formula	symmetry	case	measured	method	remark	result
NbRu2CN2	Amm2	-	-	HISS+SOC	-	calculated band gap Eg 0.00 eV
CoAl3	P6_3/mmc	-	-	HSE06	-	compression modulus 143 GPa
Cd5PbSSe5	R3	on the lattice of Cd5HgSSe5	-	PBEsol	doubtful: a control may not isolate what it is meant to, or may not be quite as described; without LO-TO splitting	ω_max(Γ) 274 cm⁻¹
Y3Au2Si	P4/mmm	-	-	BLYP	-	DOS within ~0.2 eV of EF 0.807 states/eV per atom
ordered In0.75Al0.25As0.75Sb0.25	Pmm2	-	-	PET-OMat-S (machine-learned potential)	-	average volume per atom 29.7 Å³/atom
AgGaGeSeS3	P1	-	-	PBEsol	-	frequency of the lowest Γ-point optical mode (negative values denote imaginary frequencies) 54.44 cm⁻¹; mean clamped-ion dielectric constant 7.288; orientationally averaged refractive index in the long-wavelength limit 2.700
NiAuTe	P4/nmm	-	-	HISS	-	calculated band gap Eg 0.00 eV
Ti2Si5C7	R3m	-	-	HSE06	-	calculated minimum direct band gap 1.926 eV
hafnium dioxide (HfO2)	Pmn2_1	-	HfO2 (monoclinic, P21/c): band gap = 6.0 eV (approximate)	TM	-	calculated band gap Eg 3.75 eV
CdRh2In	Fm-3m	-	-	r2SCAN	-	DOS within ~0.2 eV of EF 0.348 states/eV per atom; mean magnitude of the group velocity on the Fermi surface 6.254 10⁵ m/s
LuInW2O8	P-3m1	-	-	DD-r2SCANH	doubtful: the result may owe much to the strain of another method's geometry	calculated band gap Eg 6.56 eV
Cd3Pt6CoNi2	C2/m	-	-	HSE06	doubtful	formation enthalpy -0.36 eV atom⁻¹
ZrTi3N4	Pmmm	-	-	r2SCAN+SOC	-	DOS within ~0.2 eV of EF 0.389 states/eV per atom
Mo2Zn	P-3m1	-	-	PBEsol	-	frequency of the lowest Γ-point optical mode (negative values denote imaginary frequencies) 119.5 cm⁻¹; phonon resistivity ρph perpendicular to c at T = 300 K 10.90 μΩ·cm; c-axis ρe-ph at 300 K 14.53 μΩ·cm; electron-phonon coupling strength λ 0.292; electronic mean free path ℓ at 300 K 10.86 nm
Pt3Mg	Cmmm	-	Pt3Mg (Pm-3m): formation enthalpy = -178 kJ/mol, or -0.4612 eV/atom (powder, 298 K, solution calorimetry in tin)	r2SCAN	-	formation enthalpy -0.57 eV atom⁻¹
cubic antiperovskite Sr3SiO	Pm-3m	-	-	HSE06	doubtful: the gap is so narrow that the bands may be inverted	direction-averaged hole mass mh (harmonic mean) 0.072 m_e
CsCl-type InLa	Pm-3m	-	-	BEEF-vdW	-	DOS within ~0.2 eV of EF 0.626 states/eV per atom; mean magnitude of the group velocity on the Fermi surface 3.524 10⁵ m/s; Drude plasma energy ħω_p averaged over directions 3.048 eV; orientationally averaged ρλ figure of merit 29.14 10⁻¹⁶ Ω m²
ordered Mg0.6Hg0.4O	I4/mmm	-	-	r2SCAN	-	average volume per atom 11.9 Å³/atom
Ge4Si3C	Pm	-3.6% biaxial strain in the (100) plane, other dimensions held	-	SG4	-	DOS within ~0.2 eV of EF 0.195 states/eV per atom; energy relative to the unstrained structure 32.72 meV atom⁻¹; mean in-plane stress (negative in compression) -8.134 GPa
ordered Ga0.5Al0.5BSb2	Pmm2	+3% biaxial strain in the (001) plane, other dimensions held	-	optPBE-vdW	-	energy relative to the unstrained structure 17.95 meV atom⁻¹; mean in-plane stress (negative in compression) 3.679 GPa
TiPdPtTe3Se3	R3	-	-	vdW-DF-cx	doubtful: it includes the strain energy of another functional's geometry	ΔH_mix relative to Ti2PdTe3Se3 (R3) and PdPt2Te3Se3 (R3) 67.26 meV atom⁻¹
titanium(IV) nitride (Ti3N4)	R-3m	-	-	PBEsol	-	VRH shear modulus G 70.94 GPa; Hill-averaged Young's modulus 193.3 GPa; C11 401.6 GPa; C12 210.4 GPa; C13 151.4 GPa; C33 315.6 GPa
orthorhombic BaNi2P4	-	-	-	PET-OMat-S (machine-learned potential)	doubtful	formation enthalpy -0.67 eV atom⁻¹
NbRh2Zn	P4/mmm	-	-	PET-MAD-S 1.6 (machine-learned potential)	-	frequency of the lowest Γ-point optical mode (negative values denote imaginary frequencies) 119.9 cm⁻¹
Ag4Zn2Ga	Cmmm	-	-	r2SCAN	doubtful: the k-mesh, or the interpolation on it, may be too coarse	cell parameter a 7.168 Å; unit cell dimension b 8.138 Å; unit cell dimension c 4.082 Å
V3Zn6Al2Ga	C2/m	at 8 GPa	-	HSE06	-	DOS within ~0.4 eV of EF 0.221 states/eV per atom
AgGaSO5	C2/c	-	-	r2SCAN+D3(BJ)-ATM	doubtful: it includes the strain energy of another functional's geometry	formation enthalpy -1.40 eV atom⁻¹
TaMo2CrO6	R3	-	-	MS1	doubtful: the run may have ended in a false, metastable or unconverged electronic or spin state	magnetic moment per atom 0.05 μ_B/atom
ordered Ba2Sb0.5As0.5	P4/mmm	on the lattice of Sr4SbAs	-	AM05	-	DOS within ~0.2 eV of EF 0.795 states/eV per atom
orthorhombic copper germanium selenide	-	+0.5% biaxial strain in the (001) plane	-	r2SCAN	-	frequency of the lowest Γ-point optical mode (negative values denote imaginary frequencies) 53.19 cm⁻¹
ordered MgIn1.5Ga0.5O4	R-3m	on the lattice of Cd2In3GaO8	-	r2SCAN	-	mean nearest-neighbour distance 2.091 Å; average Mg-site bond length (4 nearest neighbors) 2.109 Å
Sc4SbTe4	C2/m	-1% uniaxial strain along [001]	-	N12	-	DOS within ~0.2 eV of EF 0.323 states/eV per atom; energy relative to the unstrained structure 0.547 meV atom⁻¹; σ (uniaxial, tension positive) -0.604 GPa